First-principles data

Within r²SCAN, tetragonal NiMn (No. 123) (+1.5% uniaxial strain parallel to [001]) is found to have a max. atomic spin moment ms of 3.301 μ_B. Within GGA-PBEsol, orthorhombic TiMn2NbO8 (No. 65) (remark: not the ground state; doubtful: differences from other cells or methods may come from unequal k-meshes, smearings or other settings) is found to have a max. atomic spin moment ms of 2.386 μ_B. Within PBE+U, orthorhombic Eu3Ag6Pb5 (No. 59) is found to have a max. atomic spin moment ms of 6.760 μ_B. Within PBE+U, triclinic RbVI2O8 (No. 2) is found to have a max. atomic spin moment ms of 0.000 μ_B. Experiment gives CuMnO2 (P-1) an ordered moment of 3.03 μB (triclinic low-temperature crednerite (C-1 setting), for Mn, 4 K, neutron powder diffraction). Within LAK, triclinic CuMnO2 (No. 2) is found to have a max. atomic spin moment ms of 3.684 μ_B. tetragonal VRh2O6 (No. 136) was studied in r²SCAN, where its max. atomic spin moment ms equals 0.840 μ_B. orthorhombic Mn5CuF12 (No. 65) was studied in PBE+U, where its max. atomic spin moment ms equals 4.670 μ_B. Within r²SCAN, monoclinic Rb2InFeO4 (No. 11) is found to have a max. atomic spin moment ms of 3.930 μ_B. Within PBE+U, orthorhombic Gd3Co6Sn5 (No. 71) is found to have a max. atomic spin moment ms of 6.970 μ_B. In experiments on WFeB (Pnma), the ordered moment is 0.8 μB (for Fe, 8 K, neutron powder diffraction). orthorhombic WFeB (No. 62) was studied in GGA-PBE, where its max. atomic spin moment ms equals 1.250 μ_B. Within r²SCAN, trigonal CuCdMnF6 (No. 163) is found to have a max. atomic spin moment ms of 4.530 μ_B. Within r²SCAN, Cs4Rb2Co2O5 (C2/m) is found to have a max. atomic spin moment ms of 2.450 μ_B. Experiment gives unstrained Cr2TeO6 (tetragonal, P42/mnm) an ordered moment of 2.5 μB (for Cr, neutron diffraction). trirutile Cr2TeO6 ((001) biaxial strain, ε = +1.5%) was studied in r²SCAN (remark: not the ground state), where its max. atomic spin moment ms equals 2.712 μ_B. Within PBE+U, monoclinic LiNiHf2F11 (No. 12) is found to have a max. atomic spin moment ms of 1.860 μ_B. orthorhombic Gd5Ga2As (No. 38) was studied in PBE+U, where its max. atomic spin moment ms equals 7.070 μ_B. Within revPBE, orthorhombic MgCoO2 (No. 26) is found to have a max. atomic spin moment ms of 2.284 μ_B. EuOs4Pb12 (Im-3) was studied in PBE+U, where its max. atomic spin moment ms equals 6.770 μ_B. tetragonal YBiV2O8 (No. 119) was studied in r²SCAN, where its max. atomic spin moment ms equals 0.000 μ_B. Within PBE+U, BaLa2CoO5 (P4/mbm) is found to have a max. atomic spin moment ms of 2.610 μ_B. Experiment gives NiWO4 (P2/c) an ordered moment of 2.25 μB (for Ni, by neutron diffraction, on a single crystal). Within BLYP, NiWO4 (P2/c) (+2.4% uniaxial strain along [100], other dimensions held) is found to have a max. atomic spin moment ms of 1.565 μ_B. orthorhombic TlMnHfF7 (No. 63) was studied in PBE+U, where its max. atomic spin moment ms equals 4.700 μ_B. cubic K2Fe2O3 (No. 199) was studied in r²SCAN, where its max. atomic spin moment ms equals 3.480 μ_B. Experimentally, MnGeO3 (R-3) has an ordered moment of 4.6 μB (for Mn, 4.2 K, time-of-flight neutron powder diffraction). Within GGA-PBE, ilmenite-type MnGeO3 (R-3) is found to have a max. atomic spin moment ms of 4.757 μ_B. Within PBE+U, monoclinic Sr2MnP2O8 (No. 12) is found to have a max. atomic spin moment ms of 4.620 μ_B. Within GGA-PBEsol, a nanosheet of CoCrCl6 (uniaxial strain of +4% parallel to the shortest primitive vector) is found to have a max. atomic spin moment ms of 2.638 μ_B, an energy relative to the unstrained structure of 6.248 meV per atom and a uniaxial stress (tension positive) of 1.458 N/m. triclinic BaFe2V2O8 (No. 1) was studied in PBE+U, where its max. atomic spin moment ms equals 3.730 μ_B. Within PBE+U, triclinic CdV2P4O14 (No. 2) is found to have a max. atomic spin moment ms of 1.910 μ_B. Within PBE+U, orthorhombic NaMnTlO3 (No. 70) is found to have a max. atomic spin moment ms of 4.570 μ_B. cubic Eu6Ag23P (No. 225) was studied in PBE+U, where its max. atomic spin moment ms equals 6.740 μ_B. monoclinic Li4Nb3V5O16 (No. 8) was studied in PBE+U, where its max. atomic spin moment ms equals 2.430 μ_B. rhombohedral InFe3O6 (No. 146) ((0001) biaxial strain, ε = +3%) was studied in PW91+U, where its max. atomic spin moment ms equals 4.306 μ_B. orthorhombic KNb2VO7 (No. 26) was studied in r²SCAN, where its max. atomic spin moment ms equals 1.910 μ_B.